Calculated properties

Ag3TaS4 (P-43m), start: r²SCAN / GW (G0W0 from r2SCAN) / calculated VBM–CBM gap 2.88 eV
Ti2ScB2N2 (R-3m) / DFT-PBE / atomic volume 9.6 Å³/atom
N2TeS3 (Pnma) / r2SCAN+D4 / net spin moment 0.00 Bohr magnetons per atom
Mn2OI2 (I4/mmm) / DFT-HSE06 / atomic volume 27.9 Å³/atom
AlTlF4 (I4/mcm) / an optimally tuned hybrid (PBE-based) / tuned short-range Hartree–Fock exchange fraction 57.4 % / spread of the Wannier function used for tuning 1.00 Å²
BeCO3 (C2221) / r2SCAN0 / calculated VBM–CBM gap 8.47 eV
Rb2LiVCl6 (R-3m) / r2SCAN+U (remark: the magnetic order is undecided) / maximum on-site magnetic moment 1.76 Bohr magnetons / magnetization 0.09 T / energy gain of the FM state over the most stable alternative spin configuration 0.0 meV per magnetic atom
Ni3Na2KO6 (Cm) / r2SCAN+U / maximum on-site magnetic moment 1.01 Bohr magnetons / magnetization 0.00 T / energy gain of the FM state over the most stable alternative spin configuration -5 meV per magnetic atom
CdPt2CaNa (Pmmn) / DFT-r2SCAN / ΔHf -0.63 eV per atom
NiLa2NaO6 (R-3) / r2SCAN+U / ΔHf -2.38 eV per atom
ThNa2TeO6 (P2_1) / DFT-HSE06 / calculated minimum vertical gap between the valence and conduction bands 4.90 eV
Mn2LiNaO4 (C2/m) / r2SCAN+rVV10 / net spin moment 0.00 Bohr magnetons per atom
AlGaSb2 (P-4m2) / DFT-r2SCAN / ΔHf -0.25 eV per atom
PuCaNaF6 (P3) / DFT-r2SCAN / calculated VBM–CBM gap 0.95 eV
Re5OsC2 (P-6m2) / DFT-r2SCAN / net spin moment 0.00 Bohr magnetons per atom
RhNa3H4 (Immm) / DFT-r2SCAN / mass per unit volume 2.93 g/cc / formation energy ΔEcp relative to the most competing phases 26 meV per atom / cohesive energy of the solid 2.57 eV per atom
TmIr3B3 (P63/m) / DFT-PBE / mass per unit volume 14.26 g/cc / formation energy ΔEcp relative to the most competing phases 121 meV per atom / density of states at the Fermi energy 0.38 per eV per atom
SnCs3F5 (Pc) / r2SCAN+rVV10 / mass per unit volume 4.81 g/cc / cohesive energy of the solid 3.96 eV per atom
CeRh4In3 (Cmmm) / DFT-PBE / compression modulus 136 GPa
Y3Ce2Sb3 (P4/mmm) / DFT-PBE / mass per unit volume 6.64 g/cc / formation energy ΔEcp relative to the most competing phases -21 meV per atom / cohesive energy of the solid 4.61 eV per atom / density of states at the Fermi energy 1.12 per eV per atom
MnBr2 (P4_2/nmc) / r2SCAN+U+rVV10 / calculated VBM–CBM gap 4.04 eV [experiment: MnBr2 (P-3m1): band gap 4.4 eV (film, 1 layer, 1.7 K, scanning tunnelling spectroscopy)]
BeNa2GeO4 (Pc) / DFT-HSE06 / calculated minimum vertical gap between the valence and conduction bands 5.85 eV
Sm3BO3S3 (P-1) / DFT-r2SCAN (remark: 4f moments left out) / net spin moment 0.00 Bohr magnetons per atom
FeBa3O5 (I422) / DFT-r2SCAN / ΔHf -2.52 eV per atom